HSE06 gives Ag<sub>2</sub>GaInTe<sub>4</sub> [I-4, tetragonal] a calculated minimum direct energy gap of 1.08 eV. Measurements on AgGa0.5In0.5Te2 (alloy, I-42d) find a band gap of 1.16 eV (film, 295 K, optical absorption edge).
HSE06 gives CuLiSeSn<sub>2</sub>Te<sub>2</sub> [R3m, rhombohedral] a calculated minimum direct energy gap of 0.78 eV and a crystal density of 5.88 g cm⁻³.